First-principles data

Task: estimate the r2SCANh result for the neutral N self-interstitial in Li3H3N2 [Pm] (32-atom cell).
Answer: computed widest band gap in the vicinity of the Fermi level 2.286 eV, computed HOMO-LUMO energy gap ΔEHL 2.286 eV, total spin magnetic moment of the cell 1 μB and max. atomic spin moment ms 0.388 μB

Task: estimate the HSE06 hybrid DFT result for a neutral Zr-on-Bi antisite defect (site 2 of 2) in CaBi2ZrO6 [R3] (30-atom cell).
Answer: computed widest band gap in the vicinity of the Fermi level 1.785 eV, computed HOMO-LUMO energy gap ΔEHL 1.785 eV and total spin magnetic moment of the cell 1 μB

Q: What does GGA-PBEsol give for Hf on the Sr site in orthorhombic perovskite SrZrO3 [Pnma] (1 in 8)?
A: The computed widest band gap in the vicinity of the Fermi level is 4.066 eV and the computed HOMO-LUMO energy gap ΔEHL is 0.000 eV.

Q: What does GGA-PBEsol give for a neutral K interstitial in KCdSbCl6 [P312] (27-atom cell) (remark: doubtful: two programs disagree under PBEsol)?
A: The computed widest band gap in the vicinity of the Fermi level is 2.698 eV and the computed HOMO-LUMO energy gap ΔEHL is 0.587 eV.

Q: What does DSH give for F on the O site (site 1 of 2) in LaFeAl2O6 [R3] (16.7% F) (remark: not the ground state; doubtful)?
A: The computed widest band gap in the vicinity of the Fermi level is 4.795 eV.

Task: estimate the r2SCAN+SOC result for I on the S site (site 1 of 2) in a sheet of Mo2S2SeTe (1 in 12).
Answer: computed widest band gap in the vicinity of the Fermi level 1.189 eV and computed HOMO-LUMO energy gap ΔEHL 0.000 eV

Task: estimate the PBE0 result for a neutral Ge vacancy in GeSeTe [C2] (36-atom cell).
Answer: computed widest band gap in the vicinity of the Fermi level 1.704 eV and computed HOMO-LUMO energy gap ΔEHL 1.704 eV

Task: estimate the MS0 result for Bi on the Sn site in SnGeN2 [Ima2] (1 in 8) (remark: doubtful).
Answer: computed widest band gap in the vicinity of the Fermi level 0.496 eV

Task: estimate the r2SCAN-L result for InAl5As2Sb4 [P3m1].
Answer: computed widest band gap in the vicinity of the Fermi level 0.225 eV and computed HOMO-LUMO energy gap ΔEHL 0.225 eV

Q: What does HSE06 hybrid DFT give for a neutral Sb vacancy in Ga3PAsSb [Pmn21] (24-atom cell)?
A: The computed widest band gap in the vicinity of the Fermi level is 0.299 eV and the computed HOMO-LUMO energy gap ΔEHL is 0.000 eV.

Q: What does r2SCAN meta-GGA give for Zn8SeTe7 [Pmm2]?
A: The computed widest band gap in the vicinity of the Fermi level is 1.530 eV and the computed HOMO-LUMO energy gap ΔEHL is 1.530 eV.

Task: estimate the r2SCAN meta-GGA result for a neutral Cd vacancy (next to 3 S and 1 Se) in Cd3Hg3S4Se2 [P3m1] (36-atom cell) (remark: doubtful: the moment doesn't fit the electron count, so bands are partly filled on this k-mesh).
Answer: computed widest band gap in the vicinity of the Fermi level 0.262 eV and computed HOMO-LUMO energy gap ΔEHL 0.000 eV

Q: What does HISS give for Mg on the Li site in a sheet of Li2PdI6 (1 in 8) (remark: doubtful: differences from other cells or methods may come from unequal k-meshes, smearings or other settings)?
A: The computed widest band gap in the vicinity of the Fermi level is 0.856 eV, the computed HOMO-LUMO energy gap ΔEHL is 0.288 eV and the max. atomic spin moment ms is 0.435 μB.

Task: estimate the GGA-PBEsol result for Se substituting for S in AgZn2InS4 [I-42m] (1 in 16).
Answer: computed widest band gap in the vicinity of the Fermi level 0.934 eV and computed HOMO-LUMO energy gap ΔEHL 0.934 eV
In the lab, undoped Ag0.5In0.5ZnS2 (alloy) shows an optical gap of 1.95 eV (solid solution of ZnS and AgInS2).

Q: What does HSE06 hybrid DFT give for a neutral N vacancy (site 1 of 6) in Sc3In2GaN6 [Amm2] (24-atom cell)?
A: The computed widest band gap in the vicinity of the Fermi level is 0.782 eV and the computed HOMO-LUMO energy gap ΔEHL is 0.000 eV.

Q: What does DD-r2SCANH give for InGa7P5As3 [Pm]?
A: The computed widest band gap in the vicinity of the Fermi level is 1.851 eV and the computed HOMO-LUMO energy gap ΔEHL is 1.851 eV.

Q: What does GW (G₀W₀@PBE) give for Cd2HgS3 [Cc]?
A: The computed widest band gap in the vicinity of the Fermi level is 0.849 eV and the computed HOMO-LUMO energy gap ΔEHL is 0.849 eV.

Task: estimate the TASK result for Ga2Te5 [I4/m].
Answer: computed widest band gap in the vicinity of the Fermi level 1.733 eV and computed HOMO-LUMO energy gap ΔEHL 1.733 eV
When Ga2Te5 (I4/m) is measured, the smallest direct gap is 1.36 eV (film, optical absorption corrected for scattering).

Q: What does HSE06 hybrid DFT give for F on the O site (3-fold site) in Mg2WO5 [Cmcm] (1 in 30)?
A: The computed widest band gap in the vicinity of the Fermi level is 2.594 eV, the computed HOMO-LUMO energy gap ΔEHL is 1.448 eV, the total spin magnetic moment of the cell is 1 μB and the max. atomic spin moment ms is 0.442 μB.

Q: What does DD-RSH-CAM give for a neutral Li vacancy (site 1 of 3) in Li3VOF5 [P1] (30-atom cell) (remark: doubtful)?
A: The computed widest band gap in the vicinity of the Fermi level is 5.457 eV.

Task: estimate the HISS result for Ga on the In site (site 1 of 2) in In3AlAs4 [P-4m2] (1 in 12).
Answer: computed widest band gap in the vicinity of the Fermi level 1.389 eV and computed HOMO-LUMO energy gap ΔEHL 1.389 eV

Task: estimate the HSE06 hybrid DFT result for neutral H at an interstitial site in Lu2GeSiO7 [Cm] (33-atom cell).
Answer: computed widest band gap in the vicinity of the Fermi level 3.834 eV, computed HOMO-LUMO energy gap ΔEHL 1.434 eV, total spin magnetic moment of the cell 1 μB and max. atomic spin moment ms 0.176 μB

Q: What does DD-r2SCANH give for the neutral Sn self-interstitial in CaSnO3 [P21/c] (40-atom cell) (remark: doubtful)?
A: The computed widest band gap in the vicinity of the Fermi level is 2.723 eV.
Measurements on undoped CaSnO3 (Pnma) find a band gap of 4.4 eV (powder, diffuse reflectance).

Task: estimate the LDA+U result for 2H-YCuO2 [P63/mmc].
Answer: computed widest band gap in the vicinity of the Fermi level 2.929 eV and computed HOMO-LUMO energy gap ΔEHL 2.929 eV
In the lab, YCuO2 (phase not stated) shows an optical gap of 3.5 eV.